Simulation summary

| Compound | Symmetry | System | measured | Theory | Remark | Top optical phonon [cm⁻¹] |
|---|---|---|---|---|---|---|
| Ni2AuCu3 | P4/mmm | - | - | EAM (force field) | doubtful: it relaxed to a cell whose proportions differ from the given one's by over 8%; without LO-TO splitting | 244 |
| Zn2Mg2SeTe3 | R3m | -1% axial strain in the [11-20] direction | - | PET-MAD-S 1.6 (machine-learned potential) | without LO-TO splitting | 299 |
| Sn6STe5 | P-3m1 | under an applied pressure of 1 GPa | - | PBEsol | without LO-TO splitting | 188 |
| rhombohedral nickel(II) sulfide | - | - | highest zone-centre phonon 370 cm⁻¹ (Raman) | PBEsol | without LO-TO splitting | 392 |
| Nb3TiCN3 | P4mm | - | - | PBEsol | without LO-TO splitting | 623 |
| α-PbO2-type titanium dioxide | - | +2.4% axial strain in the [010] direction | unstrained TiO2 (rutile, P42/mnm): highest zone-centre phonon 826 cm⁻¹ (Raman-active B2g mode) | r2SCAN | without LO-TO splitting | 818 |
| InAl3N2As2 | P3m1 | sheared by +1.2% between the [1-100] and [11-20] axes | - | r2SCAN | without LO-TO splitting | 688 |
| VInAsF6 | P3 | same cell size and shape as VInSbF6 | - | HSE06 | doubtful: it relaxed to a cell whose proportions differ from the given one's by over 8%; without LO-TO splitting | 590 |